According to r²SCAN+D3(BJ), ordered LiGa0.5Al0.5O2 (#82) has a volume of 10.2 Å^3/atom.
According to SevenNet-0 (machine-learned potential), Rh3Sb (#194) has a formation enthalpy of -0.22 eV atom⁻¹.
According to PET-OMAD-S (machine-learned potential), SrAgGa (#44) has a modulus of rigidity (Hill average) of 20.36 GPa, an E_Hill of 53.41 GPa, a Poisson's ratio (Voigt–Reuss–Hill average) of 0.312, a vL (polycrystal) of 3.455 km/s, a transverse acoustic velocity vT in polycrystalline form of 1.806 km/s and a Debye temperature ΘD from the average sound velocity of 210.0 K.
At the HSE06 level, CaAg3Ga2 (#191) shows a mean density of states in a window of roughly ±0.2 eV centred on EF of 0.334 states/eV per atom.
At the vdW-DF level, ordered Mg0.75Zn0.25O (#139) shows a formation enthalpy of -2.60 eV atom⁻¹.
At the HSE12 level, Sr2WO5 (C2/c) shows a volume of 14.6 Å^3/atom.
At the PBEsol level, ordered In0.5GaAl0.5NAs (#8) shows a formation enthalpy of -0.29 eV atom⁻¹.
According to r2SCAN, ordered Cd0.5Hg0.5S0.25Se0.5Te0.25 (#5) has a largest normal-mode wavenumber at the simulation cell's Brillouin-zone center of 261.8 cm-1 and a formation energy referenced to the I-42m phases of Cd4SSe2Te and Hg4SSe2Te of 3.939 meV/atom.
According to PBEsol, BaCoCu2O4 (#123) (in the SrCoCu2O4 lattice) has an average nearest-neighbor distance ⟨dNN⟩ of 1.952 Å and an average Ba-site bond length (8 nearest neighbors) of 2.685 Å.
According to r2SCAN, AuIn2 (Fm-3m) (-0.5% biaxial strain in the (110) plane) has a volume of 23.6 Å^3/atom. In experiments on unstrained AuIn2 (Fm-3m), the volume is 22.91 Å³/atom (diffraction).
At the HSE06 level, half-Heusler NaZnSb (F-43m) shows a volume of 23.4 Å^3/atom. When NaZnSb (P4/nmm) is measured, the volume is 24.61 Å³/atom (diffraction).
According to MGGAC, LuH2Se2Cl (#11) (remark: doubtful) has a reciprocal of the direction-averaged inverse hole effective mass of 0.713 mₑ.
At the r2SCAN level, AgCu4In (#216) shows a volume of 14.1 Å^3/atom.
According to r2SCAN, ordered Cd0.25Hg0.375Zn0.375S (#156) has a volume of 23.3 Å^3/atom.
At the r²SCAN+D3(BJ) level, 2H-VSe2 (#194) shows a volume of 20.4 Å^3/atom.
According to rev-vdW-DF2, ordered HgSn2Se2.5Te0.5 (#156) has a theoretical VBM–CBM gap of 0.00 eV.
At the PBEsol level, SrZrN2 (#166) shows a modulus of rigidity (Hill average) of 116.9 GPa, an E_Hill of 283.0 GPa, a stiffness matrix element C11 of 325.2 GPa, a stiffness matrix element C12 of 82.68 GPa and a stiffness matrix element C13 of 76.49 GPa.
At the PET-OMAD-S (machine-learned potential) level, LaSbS2F2 (Pmn21) (+2.25% biaxial strain in the (001) plane) shows a ΔE vs. the undeformed cell of 7.089 meV/atom and an average of the two in-plane principal stresses (tension taken as positive) of 1.830 GPa.
According to MACE-MPA-0 (machine-learned potential), Zr2V3Cr (#166) (remark: doubtful: it relaxed to a cell whose proportions differ from the given one's by over 8%) has a modulus of rigidity (Hill average) of 33.62 GPa, an E_Hill of 93.13 GPa, a stiffness matrix element C11 of 191.6 GPa, a stiffness matrix element C12 of 109.0 GPa, a stiffness matrix element C13 of 118.9 GPa and a stiffness matrix element C33 of 147.6 GPa.
According to r2SCAN, Ta2Se (#129) ((001) biaxial strain, ε∥ = +3%, ε⊥ = 0) has a mean density of states in a window of roughly ±0.2 eV centred on EF of 0.532 states/eV per atom.
At the GW (G₀W₀@HSE06) level, KLi2F3 (Immm) (+1.6% biaxial strain in the (010) plane) shows a theoretical min. direct gap of 11.73 eV.
According to PBEsol, Ti2Cu (#139) has a mean density of states in a window of roughly ±0.2 eV centred on EF of 0.599 states/eV per atom, a Fermi-surface average of vF of 3.233 10⁵ m/s, a direction-averaged ωp of 3.617 eV, an intraband plasma frequency ωp (E ∥ ab) of 3.607 eV, an unscreened plasma frequency along c of 3.637 eV and a mean ρ0 × λ over crystal directions of 15.29 10⁻¹⁶ Ω m².
According to r²SCAN+rVV10, CsRbSn2O3 (#166) (at p = 6 GPa) has a volume of 20.9 Å^3/atom.
At the HSE06 level, ordered HgSi0.5Ge0.5Se (#7) (remark: doubtful: it includes the strain energy of another functional's geometry) shows a formation energy referenced to the Pmn21 phases of HgGeSe and HgSiSe of 0.015 meV/atom.